Simulation summary

With TPSS, we obtain for a sheet of In2SeS (space group R3m) (4 layers) (remark: doubtful) an ionization potential (IP) of 5.94 eV.
Calculations on chalcostibite CuSbS₂ (space group Pnma, orthorhombic) with DFT (PBE) yield an atomic volume of 21.3 Å³/atom. In experiments on it, the volume is 20.69 Å³/atom (diffraction).
Calculations on Al₃As₂Sb (100) (space group Imm2, orthorhombic) (8.3 Å thick) with HSE06@PBE yield an electron affinity of 3.89 eV.
With DFT (PBE), we obtain for ordered ZnS₀.₅Se₀.₅ (space group P3m1, trigonal) a cell parameter a of 3.942 Å and a c-axis lattice parameter of 6.475 Å.
With DFT (PBEsol), we obtain for SnBi₂NiO₆ (space group R3, rhombohedral) a cell parameter a of 5.673 Å and a c-axis lattice parameter of 13.95 Å.
With PBE+D3(BJ), we obtain for a sheet of In3Ga5Se8 (space group Cm) (1 layer) an ionization potential (IP) of 5.83 eV.
With DFT (PBE), we obtain for Sn₃ZrS₈ (space group R3̄m, rhombohedral) a calculated largest energy gap near the Fermi level of 0.660 eV and a calculated energy gap between occupied and unoccupied states of 0.660 eV.
Calculations on Cl substituting for I (Cl_{I}) (site 2 of 2) in ordered RuBr₁.₅I₁.₅ (space group Amm2, orthorhombic) (substituted fraction x = 1/12) with PBE+D3(BJ) yield a substitution energy of -0.30 eV.